| Compound | Space group | System | Functional | Remark | Result | observed |
|---|---|---|---|---|---|---|
| MnHfO₃ | R3c | - | HSE03 | - | calculated largest spacing between adjacent energy levels near the Fermi level 4.280 eV; calculated electronic gap between occupied and empty levels 4.280 eV; maximum site-projected spin moment 4.052 Bohr magnetons | - |
| M'-type yttrium tantalate | - | substitutional N on the O site (3-fold site), 1 in every 16 substituted | PBEsol | - | calculated largest spacing between adjacent energy levels near the Fermi level 2.805 eV; calculated electronic gap between occupied and empty levels 0.430 eV | YTaO4 (P2/c): optical gap 5.1 eV (at an unstated temperature, from absorption and luminescence, on a powder) |
| MgCd₅Se₆ | P3m1 | neutral Cd vacancy defect (site 4 of 5), cell size N_atoms = 48 | rSCAN | - | calculated largest spacing between adjacent energy levels near the Fermi level 1.277 eV; calculated electronic gap between occupied and empty levels 0.000 eV | - |
| α-LiAlO2 | R-3m | neutral Al-on-Li antisite, 64-atom cell | LDA | - | calculated largest spacing between adjacent energy levels near the Fermi level 4.751 eV; calculated electronic gap between occupied and empty levels 1.799 eV | - |
| W₄SeTe₇ | Cm | substitutional Sb on the Te site (site 4 of 7), 7.14% Sb substitution | r2SCAN+rVV10 | doubtful | calculated largest spacing between adjacent energy levels near the Fermi level 0.431 eV | - |
| LaYAl₂O₆ | R32 | neutral Al vacancy defect, cell size N_atoms = 40 | B3LYP | - | calculated largest spacing between adjacent energy levels near the Fermi level 5.227 eV; calculated electronic gap between occupied and empty levels 1.324 eV; total spin magnetic moment of the cell 3 Bohr magnetons; maximum site-projected spin moment 0.505 Bohr magnetons | - |
| aluminum nitride | - | (0001) biaxial strain, ε∥ = -0.5% | PBE+D3(BJ) | - | calculated largest spacing between adjacent energy levels near the Fermi level 4.437 eV; calculated electronic gap between occupied and empty levels 4.437 eV | unstrained AlN (P63mc): band gap 6.3 eV (direct) |
| Si₃GeO₈ | C2 | neutral Li interstitial defect, cell size N_atoms = 24 | HSE06 | - | calculated largest spacing between adjacent energy levels near the Fermi level 3.683 eV; calculated electronic gap between occupied and empty levels 1.517 eV; total spin magnetic moment of the cell 1 Bohr magnetons; maximum site-projected spin moment 0.290 Bohr magnetons | - |
| SbSBr | Pnma | Pb substituting for Sb, 25% Pb | r2SCAN+D3(BJ) | - | calculated largest spacing between adjacent energy levels near the Fermi level 1.860 eV; calculated electronic gap between occupied and empty levels 0.000 eV | undoped SbSBr (Pnma): optical gap 2.2 eV (approximate, light absorption) |
| reidite (zirconium orthosilicate) | - | neutral O vacancy defect, cell size N_atoms = 24 | LDA | - | calculated largest spacing between adjacent energy levels near the Fermi level 2.039 eV; calculated electronic gap between occupied and empty levels 2.039 eV | undoped ZrSiO4 (I41/amd): band gap 7.1 eV (estimate from synchrotron-excited luminescence spectra) |
| InAl₅N₆ | Cm | substitutional B on the Al site (site 4 of 5), 1 in every 10 substituted | HSE06@PBE | - | calculated largest spacing between adjacent energy levels near the Fermi level 3.790 eV; calculated electronic gap between occupied and empty levels 3.790 eV | - |
| Zn₂SnGeO₆ | R3 | neutral antisite Zn on the Sn sublattice, cell size N_atoms = 40 | PBE+D3 | - | calculated largest spacing between adjacent energy levels near the Fermi level 1.178 eV; calculated electronic gap between occupied and empty levels 0.028 eV | - |